PBE gives TiVO4 (space group P2_1/c, No. 14) (-1.6% uniaxial strain along [100]) a V/N of 10.3 Å³/atom.
LDA predicts that VN (vanadium(III) nitride) (space group P6_3/mmc, No. 194) has a V/N of 8.2 Å³/atom. Measurements on VN (Fm-3m) find a volume of 8.77 Å³/atom (diffraction).
PBEsol predicts that Hg5Se4Te (space group I-4m2) has a V/N of 30.1 Å³/atom.
MACE-MPA-0 (machine-learned potential) predicts that ScAlGeO (space group R-3m) (remark: doubtful: it relaxed to a cell whose proportions differ from the given one's by over 8%) has a V/N of 16.5 Å³/atom.
Tersoff (force field) predicts that ordered Ge0.75Si0.25 (space group P-6m2, No. 187) (+2% uniaxial strain along [0001]) has a V/N of 22.2 Å³/atom.
PBEsol gives ordered GaP0.875As0.125 (space group R3, No. 146) a V/N of 18.6 Å³/atom.
r2SCAN+rVV10 predicts that 1T-titanium(IV) selenide has a V/N of 22.0 Å³/atom. Experimentally, it has a volume of 21.60 Å³/atom (diffraction).
r2SCAN gives LiTaO3 (space group R-3c) a V/N of 10.7 Å³/atom. In experiments on LiTaO3 (R3c), the volume is 10.57 Å³/atom (293 K, diffraction).
SevenNet-0 (machine-learned potential) predicts that Fe3Co2Mn (space group P-3m1, No. 164) has a V/N of 10.8 Å³/atom.
PBEsol gives CoNi6Cu (space group P4/mmm, No. 123) (+0.8% uniaxial strain along [001]) a V/N of 10.5 Å³/atom.
PBE gives B2 ruthenium monosilicide (at 12 GPa) a V/N of 12.2 Å³/atom.
MACE-MPA-0 (machine-learned potential) predicts that OsFeNi6 (space group C2/m) (-3% biaxial strain in the (001) plane) has a V/N of 11.2 Å³/atom.
LDA gives BNbO4 (space group I4_1/amd, No. 141) a V/N of 8.7 Å³/atom. As measured, it has a volume of 8.81 Å³/atom (diffraction).
PBEsol gives Li4SiO4 (tetralithium silicate) (space group Cmcm, No. 63) a V/N of 9.0 Å³/atom.
PBE predicts that ordered Ta0.5Nb0.5P (space group Imm2, No. 44) (-1.6% biaxial strain in the (001) plane) has a V/N of 15.7 Å³/atom.
PBEsol predicts that double perovskite cesium sodium indium chloride has a V/N of 28.9 Å³/atom.
PBEsol predicts that NiAs-type PtSb (space group P63/mmc) has a V/N of 20.6 Å³/atom. Experiment gives PtSb (P63/mmc) a volume of 20.10 Å³/atom (diffraction).
PET-OMat-S (machine-learned potential) predicts that Sn5C3 (space group Cm, No. 8) has a V/N of 20.9 Å³/atom.
MACE-MPA-0 (machine-learned potential) gives TaVCo6 (space group P-6m2, No. 187) a V/N of 11.7 Å³/atom.
SevenNet-l3i5 (machine-learned potential) predicts that Co5Cu3 (space group P-6m2) has a V/N of 11.2 Å³/atom.
r2SCAN+D3(BJ) gives In2Ga2Se3Te (space group P3m1) a V/N of 28.5 Å³/atom.
PET-OMat-S (machine-learned potential) gives FeCoC2O6 (space group R-3) a V/N of 9.9 Å³/atom.
SevenNet-l3i5 (machine-learned potential) predicts that A15 V3Al has a V/N of 13.9 Å³/atom.
r2SCAN+rVV10 gives InB2N3 (space group Fmm2, No. 42) a V/N of 10.8 Å³/atom.